Cs2UI6 (space group Fm-3m) / r²SCAN / max. atomic spin moment ms 2.237 μ_B
Co3Zn2Sn (space group P-3m1) / GGA-PBE / max. atomic spin moment ms 0.000 μ_B
BaCaCo2O8 (space group C2), cell parameters taken from BaCaIr2O8 / HSE / max. atomic spin moment ms 1.526 μ_B
Cu2MnSiSSe3 (space group Cm) / TPSS / max. atomic spin moment ms 4.266 μ_B
V2Si2O7 (space group Fd-3m) / HSEsol / max. atomic spin moment ms 1.899 μ_B
Sr4Co6WO16 (space group Fmm2) / PBE+U / max. atomic spin moment ms 2.950 μ_B
EuAuBi (space group P6_3/mmc) / GGA-PBEsol / max. atomic spin moment ms 6.589 μ_B
Hf2TaTiO8 (space group C222) / LAK / max. atomic spin moment ms 0.850 μ_B
EuPt (space group Cmcm) / PBEsol+SOC / max. atomic spin moment ms 6.412 μ_B / maximum absolute m_orb over all atomic sites 0.588 μ_B
U3O8 (uranous-uranic oxide) (space group P-31m), strained +1.8% in shear between [1-100] and [11-20] / HSE / max. atomic spin moment ms 0.884 μ_B
ilmenite NiTiO3 (space group R-3), at 12 GPa / HSE / max. atomic spin moment ms 1.700 μ_B; vs observed: NiTiO3 (R-3) at ambient pressure: ordered moment = 2.3 μB (for Ni, neutron diffraction)
MgVF6 (space group C2/m), -2% equibiaxial strain in (100) / HISS / max. atomic spin moment ms 0.832 μ_B
CrGe2F6 (space group P-1) / HSE / max. atomic spin moment ms 3.749 μ_B
GdAsO4 (space group I41/a), on the lattice of GdTaO4 / HSE / max. atomic spin moment ms 6.959 μ_B
C12H16Cl2CuN4O8 (space group P-1) / HSE06+D3(BJ) / max. atomic spin moment ms 0.708 μ_B
CsTlMnCl4Br2 (space group I-4m2) / DD-r2SCANH / max. atomic spin moment ms 3.511 μ_B
hexagonal caesium nickel fluoride (space group P6_3/mmc), ferromagnetic / SCAN0 / max. atomic spin moment ms 1.801 μ_B; vs observed: CsNiF3 (P63/mmc): ordered moment = 2.26 μB (for Ni, neutron diffraction)
BaTi2AlO6 (space group Cm) / HSE / max. atomic spin moment ms 0.880 μ_B
Ta2VO6 (space group P4_2/mnm), +3% (001) biaxial strain, out-of-plane dimension fixed / HSE (remark: not the ground state) / max. atomic spin moment ms 2.201 μ_B / median optical excitation energy 6.578 eV
Sr2CrTaO6 (space group I4/m) / r²SCAN (remark: not the ground state) / max. atomic spin moment ms 2.773 μ_B / median optical excitation energy 7.470 eV
RbCrSnSe4 (space group P1), P1 site ordering, fraction of unlike pairs = 56% / MGGAC / max. atomic spin moment ms 3.128 μ_B
MnNiGe (space group P6_3/mmc), UUDD spin arrangement / HSE / max. atomic spin moment ms 3.856 μ_B
KNaMnH6 (space group P4_2/mmc) / HSE06+SOC / max. atomic spin moment ms 3.237 μ_B / maximum absolute m_orb over all atomic sites 0.004 μ_B
Mn5SeTe4 (space group I-4m2) / TM (remark: not the ground state) / max. atomic spin moment ms 4.424 μ_B